First-principles data

Cs2LiOsO6 in Fmm2 was studied in DFT (r2SCAN), where its net spin moment equals 0.00 μ_B/atom.

Within DFT-PBE, NiIr in I4<sub>1</sub>/amd is found to have a shear modulus of elasticity of 133 GPa and a Young's modulus of elasticity of 344 GPa.

Within r²SCAN+rVV10, MoO3 in Cmcm is found to have a calculated direct band gap of 2.48 eV. In the lab, MoO3 (orthorhombic alpha-MoO3, Pnma) shows a smallest direct gap of 3.2 eV (nanostructure, diffuse reflectance spectroscopy).

Within DFT (r2SCAN), LiMnO<sub>2</sub> (lithium manganese(III) oxide) in C2 is found to have a calculated E<sub>gap</sub> of 1.26 eV.

BaPd(IO3)4 in P1 was studied in DFT (r2SCAN), where its ΔH<sub>f</sub> equals -0.73 eV atom⁻¹.

CsTi<sub>2</sub>F<sub>7</sub> in P4/mmm was studied in hybrid DFT (HSE06), where its calculated E<sub>gap</sub> equals 0.58 eV.

Within r²SCAN+rVV10, Li<sub>2</sub>GeTeO<sub>6</sub> in R3 is found to have a shear modulus of elasticity of 44 GPa and a Young's modulus of elasticity of 115 GPa.

BaInSn in P6<sub>3</sub>/mmc was studied in DFT (r2SCAN), where its shear modulus of elasticity equals 22 GPa and its Young's modulus of elasticity equals 54 GPa.